{"formula": "InAlN2", "sg": "P3m1", "xc": "PBE0@PBE", "calculated smallest direct gap [eV]": 2.542, "observed": "Al0.5In0.5N (alloy, wurtzite, P63mc): optical gap = 2.56 eV (film, sputtered on sapphire, degenerate n-type 10^20-10^21 cm-3, Burstein-Moss shifted)"}
{"formula": "Cu2Ga2SSe3", "sg": "C2", "case": "neutral S vacancy, 32-atom cell, from the pure elements", "xc": "LDA", "remark": "doubtful: it includes the strain energy of another functional's geometry", "formation energy [eV]": 3.18}
{"formula": "zinc-blende GeSi", "sg": "No. 216", "xc": "PBEsol", "calculated band gap [eV]": 0.46, "observed": "Si0.5Ge0.5 (alloy, amorphous): optical gap = 1.43 eV (film, hydrogenated a-Si,Ge:H, about 50 at.% Ge, magnetron sputtered, Tauc plot)"}
{"formula": "(101)-oriented beta-As2BaZn2 surface", "sg": "No. 139", "case": "slab thickness = 7.8 Å", "xc": "PBEsol", "electron affinity [eV]": 3.88}
{"formula": "Fe2O3", "sg": "No. 167", "xc": "AM05", "net magnetic moment [μB per atom]": 0.40, "observed": "saturation moment per atom = 0.002 μB (α (hematite), in a saturating field, along perpendicular to [111], weak ferromagnetic moment of canted antiferromagnet)"}
{"formula": "Br6MgSn2", "sg": "No. 162", "xc": "PBEsol", "calculated band gap [eV]": 1.56}
{"formula": "NiFe", "sg": "Cmmm", "xc": "PBE", "net magnetic moment [μB per atom]": 1.64, "observed": "Fe0.5Ni0.5 (alloy, Fm-3m): saturation moment per atom = 1.65 μB (magnetisation)"}
{"formula": "(110)-oriented β-SiZr surface", "case": "slab thickness = 14.0 Å", "xc": "WC", "remark": "doubtful: it includes the strain energy of another functional's geometry", "surface energy [J/m²]": 2.61}
{"formula": "AgCuIn4", "sg": "I422", "case": "Pt substituting for Ag, 1 in 4", "xc": "PBEsol", "substitution energy [eV]": -1.28}
{"formula": "(100)-oriented GeO4Si surface", "sg": "No. 31", "case": "slab thickness = 8.3 Å", "xc": "r2SCAN", "ionization potential [eV]": 7.15}
{"formula": "Sn3SiGeC3", "sg": "P3m1", "case": "sheet, 2 layers", "xc": "revPBE", "remark": "doubtful", "work function [eV]": 3.98}
{"formula": "Sb2Te3", "sg": "Immm", "xc": "PBEsol", "calculated band gap [eV]": 0.00, "observed": "Sb2Te3 (R-3m): band gap = 0.3 eV (300 K)"}
{"formula": "Ga4S3Se", "sg": "No. 8", "xc": "rev-vdW-DF2", "calculated smallest direct gap [eV]": 1.285}
{"formula": "wurtzite ZnO", "sg": "P63mc", "xc": "MACE-MPA-0 (machine-learned potential)", "volume [Å³ per atom]": 12.4, "observed": "volume = 11.90 Å³/atom (298 K, diffraction)"}
{"formula": "Al4As2PSb", "sg": "No. 111", "case": "neutral V_As, 64-site supercell, all Δμ = 0 relative to the elemental phases", "xc": "PBEsol", "remark": "doubtful: it includes the strain energy of another functional's geometry", "formation energy [eV]": 3.11}
{"formula": "BiSbV3", "sg": "No. 166", "xc": "LDA", "formation energy [eV per atom]": 0.02}
{"formula": "PdTeSe", "sg": "P3m1", "case": "P substituting for Se, 16.7% P", "xc": "PBEsol", "lattice constant a [Å]": 3.890, "lattice constant c [Å]": 4.833, "mean distance from the doped site to its 3 nearest neighbours [Å]": 2.443, "change in volume per atom [%]": -1.710}
{"formula": "HfNbN2", "sg": "P3m1", "case": "neutral N vacancy, 36-atom cell, from the pure elements", "xc": "PBEsol", "formation energy [eV]": 3.27}
{"formula": "CdHgPbSeTe2", "sg": "No. 8", "xc": "r2SCAN", "mean distance from Cd to its 4 nearest neighbours [Å]": 2.820, "mean distance from Hg to its 4 nearest neighbours [Å]": 2.917}
{"formula": "HfZrCu2Si4", "sg": "P4mm", "xc": "PBE", "volume [Å³ per atom]": 15.4}
{"formula": "(100)-oriented TaTe4 surface", "sg": "No. 124", "case": "slab thickness = 6.6 Å", "xc": "LDA", "remark": "doubtful: it includes the strain energy of another functional's geometry", "surface energy [J/m²]": 0.28}
{"formula": "NbPdS6Ta", "sg": "No. 8", "case": "neutral H_i, cell size N_atoms = 27", "xc": "PBE+D3(BJ)", "density of states within about 0.4 eV of the Fermi level [states/eV per atom]": 0.184}
{"formula": "SSb4Se3Te2", "sg": "No. 8", "xc": "PBE+D3(BJ)", "mean distance from Te to its 3 nearest neighbours [Å]": 3.015, "mean distance from S to its 3 nearest neighbours [Å]": 2.699}
{"formula": "CdCl2-type Cl2Mg", "case": "2D sheet, 2 monolayers", "xc": "PBEsol+D3", "mean electron effective mass [electron masses]": 3.20}